DFT results

Formula; Space group; Case; Functional; Remark; Result; observed
GeSi4C5; P3m1; -; GFN1-xTB (tight binding); -; "C13 80.67 GPa; C33 436.0 GPa; C44 111.2 GPa"; -
ZrTiSi2; Cmmm; -; LDA (VWN); doubtful; mean carrier speed at the Fermi energy 3.773 10⁵ m/s; -
W3RuN4; P3m1; -; PBEsol; doubtful: it includes the strain energy of another functional's geometry; formation energy per atom -0.09 eV/atom; -
1T-HfS2; P-3m1; +3% biaxial strain in the (0001) plane; GW (G0W0 from PBE); -; theoretical minimum direct band gap 2.852 eV; -
Mg2InVO6; Cc; +3% biaxial strain in the (001) plane; SCAN; -; theoretical minimum direct band gap 2.068 eV; -
anatase TiO2; I41/amd; +1% isotropic strain within the (001) plane; PBEsol; without LO-TO splitting; highest Γ-point phonon frequency 598 cm^-1; unstrained TiO2 (anatase, I41/amd): highest zone-centre phonon = 639 cm⁻¹ (powder, Raman)
NiAs-type MnSe; P63/mmc; +1% isotropic strain within the (0001) plane; SevenNet-l3i5 (machine-learned potential); without LO-TO splitting; highest Γ-point phonon frequency 213 cm^-1; -
Ru11Rh; Pmm2; -; PBE; -; theoretical bandgap 0.00 eV; -
Mo4Re2Fe7; R-3m; -; PBE; -; net spin moment 0.00 Bohr magnetons per atom; -
Pb4Zr2Sb2O13; Imm2; at p = 6 GPa; PBEsol; -; atomic volume 13.9 Å^3/atom; -
AgZr2; I4/mmm; -; PET-OMat-S (machine-learned potential); without LO-TO splitting; highest Γ-point phonon frequency 192 cm^-1; -
In2PAs; P-4m2; +3% uniaxial strain along [100]; PBE+D3; -; atomic volume 28.1 Å^3/atom; -
Co6PtNi; P-6m2; ε = +2% along [11-20], all other strain components zero; PBEsol; -; net spin moment 1.38 Bohr magnetons per atom; -
V2GeO5; Cmc21; -; PBE+U; -; "lattice parameter a 14.34 Å; lattice parameter b 4.988 Å; unit-cell edge length c 5.038 Å"; -
CuAu-I AlInAs2; -; -; rSCAN; -; mh* (harmonic average over directions) 0.166 m_0; -
SnSe2; -; atomically thin sheet, biaxially strained in plane by +3%; r²SCAN; -; "strain energy 18.57 meV per atom; mean in-plane 2D stress (positive = tensile) 2.204 N/m"; -
B2 PtAl; Pm-3m; -; r²SCAN; without LO-TO splitting; highest Γ-point phonon frequency 223 cm^-1; -
LiAg3Cl4; C2/m; +3% biaxial strain in the (001) plane, other dimensions held; HSE06@PBE; -; theoretical bandgap 2.88 eV; -
SbBAs2; P3m1; -; LDA; -; theoretical bandgap 0.00 eV; -
Ga5AlP4As2; Cm; -1.5% isotropic strain within the (100) plane; PBEsol; -; theoretical bandgap 1.18 eV; -
SnGeSi6; P3m1; -; r²SCAN; doubtful: it includes the strain energy of another functional's geometry; formation energy per atom 0.10 eV/atom; -
WMoSe4; -; sheet, +0.75% uniaxial strain in its plane, at right angles to a shortest lattice vector; PBE; -; conduction band minimum below the vacuum level 3.82 eV; -
ScB2N3; P63/mmc; -; rev-vdW-DF2; -; "density 3.618 g/cc; ⟨dNN⟩ 1.840 Å; lattice parameter a 2.575 Å; unit-cell edge length c 17.36 Å; ⟨d⟩ from the Sc site to its 6 NNs 2.436 Å"; -
B-type Sc2O3; C2/m; ε = +4.5% along [001], all other strain components zero; PBEsol; -; "strain energy 21.87 meV per atom; stress along the uniaxial loading direction (positive for tension) 13.53 GPa"; -
SnMoTeO8; P3m1; -; PBE+D3(BJ); without LO-TO splitting; highest Γ-point phonon frequency 984 cm^-1; -
wurtzite InSb; -; ε = +1.5% along [1-100], all other strain components zero; r²SCAN; without LO-TO splitting; highest Γ-point phonon frequency 172 cm^-1; unstrained InSb (zinc blende, F-43m): highest zone-centre phonon = 180 cm⁻¹ (Raman spectroscopy)
O3-LiCoO2; -; -; PBEsol; -; "density 5.148 g/cc; ⟨dNN⟩ 1.951 Å; lattice parameter a 2.815 Å; unit-cell edge length c 13.80 Å; ⟨d⟩ from the Co site to its 6 NNs 1.908 Å"; density = 5.05 g/cm³ (layered rhombohedral), a = 2.816, c = 14.053 Å (layered rhombohedral, hexagonal setting, powder XRD)
ScGaN2; P3m1; -; MS2; -; atomic volume 13.1 Å^3/atom; -
WZ GaAs; -; uniaxially strained by +2.4% along [11-20]; GFN1-xTB (tight binding); without LO-TO splitting; highest Γ-point phonon frequency 213 cm^-1; GaAs (P63mc): highest zone-centre phonon = 267 cm⁻¹ (nanostructure, Raman scattering at room temperature)
TiCoCuSb; I41/amd; -; PBE; -; atomic volume 15.8 Å^3/atom; -
Fe2CoPt3Ni2; Cmmm; -; SevenNet-0 (machine-learned potential); -; "G_VRH 59.15 GPa; Hill-averaged Young's modulus 158.1 GPa; Poisson's ratio (Voigt–Reuss–Hill average) 0.336; longitudinal sound velocity vl (polycrystalline) 4.124 km s⁻¹; transverse sound velocity vt of the polycrystalline aggregate 2.049 km s⁻¹; elastic Debye temperature θD 292.2 K"; -
Ba2PbZrO6; P4/mmm; -; MACE-MPA-0 (machine-learned potential); without LO-TO splitting; highest Γ-point phonon frequency 634 cm^-1; -